Simulation summary

PET-MAD-S 1.6+D3(BJ) (machine-learned potential) gives RnF3 [No. 14] an atomic volume of 18.6 Å³ per atom.

PET-OMAD-S (machine-learned potential) gives CaZnSi [P63/mmc] (-0.75% biaxial strain in the (0001) plane) an atomic volume of 20.2 Å³ per atom.

r2SCAN gives Pd6In2BiSb [P-6m2] an atomic volume of 19.4 Å³ per atom.

r2SCAN gives TiVB2 [No. 26] (under an applied pressure of 10 GPa) an atomic volume of 9.4 Å³ per atom.

rev-vdW-DF2 predicts that SiSe2 (silicon diselenide) [No. 72] (remark: doubtful: it relaxed to a cell whose proportions differ from the given one's by over 8%) has an atomic volume of 27.7 Å³ per atom. In experiments on it, the volume is 28.25 Å³/atom (diffraction).

HSE12s predicts that SrAgAl [No. 189] has an atomic volume of 25.5 Å³ per atom.

PBEsol gives Sc2AuAl3 [No. 156] an atomic volume of 18.0 Å³ per atom.

LDA gives ZrRhAl5 [P4/mmm] (-1.6% biaxial strain in the (100) plane) an atomic volume of 16.0 Å³ per atom.